- V2W2CN (I-4m2): DFT-HSE06 theoretical band gap 0.00 eV
- CdZn5S4Se2 (P3m1), at a pressure of 0.5 GPa: DFT-HSE06 theoretical band gap 2.53 eV
- Ga2AlAs3 (I-4m2), at 0.5 GPa: HSE03 theoretical band gap 1.65 eV
- Sc8In2AlGa (Imm2): DFT-HSE06 theoretical band gap 0.00 eV
- WS3 (P4/ncc): HSE06+D3 theoretical band gap 1.78 eV
- V5Co (P4/mmm): DFT-HSE06 theoretical band gap 0.00 eV
- AgSbSe (Pmn21): DFT-HSE06 theoretical band gap 0.00 eV
- Ba2SnO4 (Pbam): HSE12 theoretical band gap 4.08 eV
- In5AlAs2Sb4 (P3m1), (0001) in-plane biaxial strain of -2%: B3PW91 theoretical band gap 0.44 eV
- Cu2ZnGeS3Te (Cm), +3% shear strain between [001] and [010]: DFT-PBEsol (remark: doubtful: the gap is so narrow that the bands may be crossed or inverted) theoretical band gap 0.10 eV
- scheelite SrWO4: TASK theoretical band gap 5.56 eV
- Ba4SrAu2O8 (I4/mmm): r2SCAN+D4 theoretical band gap 1.58 eV
- Ca2MgVO4 (Cmmm): DFT-r2SCAN (remark: not the ground state) theoretical band gap 1.48 eV
- HfZr3Br8 (R3m), lattice fixed to that of HfZr3Cl8: DFT (LDA) theoretical band gap 0.32 eV
- LiCuSc2Se4 (I-42m), under +3.6% shear between [100] and [001]: r2SCAN0 theoretical band gap 3.49 eV
- CuAsN2 (I-42d): DFT-HSE06 theoretical band gap 1.61 eV
- VPd (P4/mmm): DFT-r2SCAN theoretical band gap 0.00 eV
- RuAsSe (P21/c), lattice fixed to that of FeAsSe: DD-RSH-CAM theoretical band gap 1.28 eV
- BaZrO3 (I4/mcm), (001) in-plane biaxial strain of +3%: DSH theoretical band gap 5.69 eV; vs measured: unstrained BaZrO3 (cubic perovskite, Pm-3m): band gap = 4.74 eV (UV-visible transmittance)
- Mg2CdZnTe4 (Pmm2): GW (G0W0@HSE06) theoretical band gap 2.93 eV
- Mg3Zn2Se5 (I-4m2): optB88-vdW theoretical band gap 2.02 eV
- KNa2BN2 (I4/mmm): DFT (LDA) theoretical band gap 2.07 eV
- CdCN2 (R-3m), (11-20) in-plane biaxial strain of +1.6%: DD-RSH-CAM theoretical band gap 4.30 eV
- Mg3Hf2TiIr3Al3 (Imm2), (001) in-plane biaxial strain of +0.75%: DFT-HSE06 theoretical band gap 1.50 eV
- ZnSe, uniaxially strained by +2.25% along [110]: DD-RSH-CAM theoretical band gap 2.87 eV; vs measured: unstrained ZnSe (F-43m): band gap = 2.8 eV (bulk)
- FePd2Cu (P4/mmm), +0.75% uniaxial strain along [001]: optPBE-vdW theoretical band gap 0.00 eV
- Cu6TaVTe8 (P-4m2): DD-r2SCANH theoretical band gap 1.44 eV
- CdI2-type SnSe2: vdW-DF-cx theoretical band gap 0.65 eV; vs measured: band gap = 1.0 eV (n-type)
- SiGeCl4 (Pmn21): evGW@r2SCAN theoretical band gap 4.43 eV
- Sr2SiO4 (P21/m), at a pressure of 4 GPa: evGW0@r2SCAN theoretical band gap 7.49 eV
- Mg2YNbO6 (R3): DFT-PBEsol theoretical band gap 3.83 eV
- C40 CrSi2 (P6222), uniaxially strained by -3.6% along [0001]: PBEsol+DMFT theoretical band gap 0.27 eV; vs measured: unstrained CrSi2 (C40, P6222): band gap = 0.35 eV (thermal gap, resistivity and Hall effect)